Simulation summary

Formula & Space group & Case & Theory & Remark & Result & lab value \\
\hline
monoclinic CuFeO2 (cuprous ferrite) & No. 12 & ε_biax = +1.2% in the (001) plane & MACE-MPA-0 (machine-learned potential) & doubtful & energy difference ΔE with respect to the unstrained lattice 2.332 meV per atom; mean in-plane stress σ∥ (positive = tensile) 2.543 GPa & - \\
monoclinic C14H24N2NiO15P4 & No. 15 & under an applied pressure of 2 GPa & r2SCAN+rVV10 & - & cell volume per atom 9 Å³/atom & C14H24N2NiO15P4 (C2/c) at ambient pressure: volume = 9.56 Å³/atom (293 K, diffraction) \\
orthorhombic Sc2S2Te & No. 71 & - & LDA & - & theoretical bandgap energy 0.4 eV & - \\
V2NiAl2B2 & Cmmm & - & PBEsol & - & cell volume per atom 11 Å³/atom & - \\
monoclinic Cu2Si2PBi3 & No. 5 & - & PBEsol & - & electronic density of states near the Fermi level (within about 0.2 eV) 0.156 states/eV per atom & - \\
tetragonal NpNi2Si2 & No. 139 & - & AM05 & - & net spin moment 0.3 Bohr magnetons per atom & - \\
cubic TaRuPd4 & No. 216 & - & HISS & - & net spin moment 0.3 Bohr magnetons per atom & - \\
orthorhombic Sr2CaMgCl8 & No. 71 & - & r²SCAN & - & cell volume per atom 29 Å³/atom & - \\